Computed values

orthorhombic Gd2Mo3O12 was studied in r²SCAN, where its volume equals 17.1 Å³/atom. Experimentally, it has a volume of 17.03 Å³/atom (diffraction).
Within r²SCAN, Sr3Zn2Sn7 [Cmmm] is found to have a volume of 28.0 Å³/atom.
Ni3InSn5 [C2/m] was studied in r²SCAN, where its volume equals 21.8 Å³/atom.
TaMnRuGe [F-43m] was studied in r²SCAN, where its volume equals 13.8 Å³/atom.
Within r²SCAN, Pd3AgAu [C2/m] is found to have a volume of 15.9 Å³/atom.
C11H12O5 [P-1] was studied in r2SCAN+rVV10, where its volume equals 8.5 Å³/atom.
Sr6RhPt [Amm2] was studied in r2SCAN+rVV10, where its volume equals 37.0 Å³/atom.
Tl2MgSiS4 [I-42m] was studied in r²SCAN, where its volume equals 24.2 Å³/atom.